Simulation summary

## YGaAlN3 (yttrium gallium aluminum nitride) (space group No. 1)
PET-OMAD-S (machine-learned potential) results
ΔE_f: -1.2 eV atom⁻¹

## WMo2N3 (tungsten molybdenum nitride) (space group No. 12), C2/m order with 33% unlike pairs
PET-OMAD-S (machine-learned potential) results
E − E(C2/m order, 50% unlike pairs): 0.623 meV per atom

## 6H-SiC (space group No. 186), +1.6% biaxial strain in the (0001) plane, other dimensions held
PBEsol results
remark: doubtful: the result may have an error that comes from the set-up or the analysis
hole effective mass (harmonic mean over directions): 0.493 mₑ
experimental value: SiC (6H, P63mc): hole mass = 1 m_e (p-type, Hall measurements)

## ScGa2AlO6 (scandium gallium aluminum oxide) (space group No. 146), -2.25% biaxial strain in the (0001) plane
PBE results
hole effective mass (harmonic mean over directions): 2.041 mₑ

## Co4GeSi3 (space group No. 146), -1.5% biaxial strain in the (0001) plane
HSEsol results
calculated energy band gap: 0.0 eV

## BaCaZr2O6 (barium calcium zirconium oxide) (space group No. 44), -2.25% uniaxial strain along [100], other dimensions held
PBE results
remark: doubtful
total energy per atom referenced to zero strain: 6.342 meV per atom

## Zr-Co-Al compound Zr6CoAl2 (space group No. 189), +1.5% uniaxial strain along [11-20]
PBEsol results
total energy per atom referenced to zero strain: 2.055 meV per atom
uniaxial normal stress (compression negative): 2.253 GPa

## Sn (space group No. 221)
PBE results
V/N: 29 A^3/atom
experimental value: Sn (I41/amd): volume = 27.05 Å³/atom (diffraction)

## TiHfCN (space group P4/mmm), +1.5% biaxial strain in the (001) plane
PBE results
V/N: 11 A^3/atom

## HfZrMo4N6 (space group P312)
PBE results
N(E) within ~0.4 eV of E_F: 0.321 states/eV per atom

## Co-Ni-Al compound Co2NiAl (space group No. 139)
PBE results
V/N: 11 A^3/atom

## orthorhombic perovskite ScCrO3
r²SCAN results
total magnetic moment per atom: 0.6 μ_B/atom